Calculated properties

## BaMn$_{2}$Ge$_{2}$ (I4/mmm, no. 139)
r²SCAN results
density: 5.94 g/cm^3
energy relative to competing phases: -60 meV/atom
E$_{coh}$ per atom: 3.74 eV/atom
density of states at the Fermi level: 0.18 per eV per atom

## spinel cobalt(II) chromite, (111) slab
r²SCAN results
surface formation energy: 1.9 J m-2

## orthorhombic chromium(III) molybdate
derived from displacements and Berry phases for the dielectric response (r²SCAN+U) results
lowest polar phonon frequency: 319 cm⁻¹

## Rb$_{5}$O$_{2}$F (Cmcm, no. 63), (023) slab
r²SCAN results
remark: perhaps lowered by a distortion
surface formation energy: 0.2 J m-2

## Sb$_{4}$Te$_{3}$S$_{3}$ (Pmc2$_{1}$, no. 26)
r²SCAN results
calculated Kane parameter E$_{p}$ for the transition across the lowest direct bandgap: 0.26 eV

## Ag2HgSiTe2Se2 (C2), (11-1) surface
r²SCAN results
surface formation energy: 0.2 J m-2

## Fe3GaSi2 (P-3m1)
r²SCAN results
compression modulus: 252 GPa

## ScZrRhSi$_{2}$ (C2/m, no. 12)
r²SCAN results
density: 5.84 g/cm^3
energy relative to competing phases: 20 meV/atom
E$_{coh}$ per atom: 5.98 eV/atom
density of states at the Fermi level: 0.41 per eV per atom

## BaGa$_{2}$Se$_{4}$ (Cccm, no. 66), (131) slab
r²SCAN+rVV10 results
surface formation energy: 0.5 J m-2

## MnFe4Si3 (Amm2)
r²SCAN results
density: 6.49 g/cm^3
energy relative to competing phases: 15 meV/atom
E$_{coh}$ per atom: 4.76 eV/atom
density of states at the Fermi level: 0.60 per eV per atom

## CdI2-type manganese(IV) oxide
r²SCAN+U results
volume per atom: 11 Å³ per atom
observed: MnO2 (P42/mnm): volume = 9.25 Å³/atom (diffraction)

## Bi3InSe6 (R3m)
HSE06+D3 results
calculated direct gap E$_{g}$^dir: 0.77 eV
density: 7.63 g/cm^3
energy relative to competing phases: 2 meV/atom